{"formula": "Pt5Al", "sg": "P4/mmm", "xc": "MACE-MPA-0 (machine-learned potential)", "cell volume per atom [A^3/atom]": 15.2}
{"formula": "Sc3CoIn2", "sg": "P4/mmm", "xc": "MACE-MPA-0 (machine-learned potential)", "cell volume per atom [A^3/atom]": 20.1}
{"formula": "Zr6FeAs2", "sg": "P-62m", "xc": "DFT (r2SCAN)", "cell volume per atom [A^3/atom]": 19.3}
{"formula": "scheelite-type KRuO4", "xc": "DFT (r2SCAN)", "cell volume per atom [A^3/atom]": 16.8, "observed": "volume = 17.03 Å³/atom (diffraction)"}
{"formula": "Cs2LaBiSe4", "sg": "P2/m", "xc": "DFT (r2SCAN)", "cell volume per atom [A^3/atom]": 35.4}
{"formula": "V2SnO6", "sg": "Cm", "xc": "DFT (r2SCAN)", "cell volume per atom [A^3/atom]": 11.2}
{"formula": "NaTlO2", "sg": "I41/amd", "xc": "r2SCAN+rVV10", "cell volume per atom [A^3/atom]": 13.2}
{"formula": "Zn2Ge2TeSe", "sg": "Pm", "xc": "MACE-MPA-0 (machine-learned potential)", "remark": "doubtful: it relaxed to a cell whose proportions differ from the given one's by over 8%", "cell volume per atom [A^3/atom]": 23.5}
{"formula": "Fr2TaCl6", "sg": "Fm-3m", "xc": "PET-MAD-S 1.6 (machine-learned potential)", "cell volume per atom [A^3/atom]": 30.9}
{"formula": "Ca6PdAu5", "sg": "Cmmm", "xc": "SevenNet-0 (machine-learned potential)", "cell volume per atom [A^3/atom]": 24.1}
{"formula": "La4Pt2Pd2AsP3", "sg": "Imm2", "xc": "DFT (r2SCAN)", "cell volume per atom [A^3/atom]": 21.5}
{"formula": "arsenopyrite-type IrN2", "xc": "MACE-MPA-0+D3(BJ) (machine-learned potential)", "remark": "doubtful", "cell volume per atom [A^3/atom]": 9.1}
{"formula": "YZrZn2", "sg": "Fm-3m", "xc": "PET-MAD-S 1.6 (machine-learned potential)", "cell volume per atom [A^3/atom]": 20.5}
{"formula": "TaNbRu3", "sg": "Cmcm", "xc": "DFT (r2SCAN)", "cell volume per atom [A^3/atom]": 15.7}
{"formula": "MgPd6Ga8", "sg": "R-3", "xc": "DFT-PBEsol", "cell volume per atom [A^3/atom]": 16.2}
{"formula": "Zr6Mo3W", "sg": "Amm2", "xc": "DFT (r2SCAN)", "cell volume per atom [A^3/atom]": 19.7}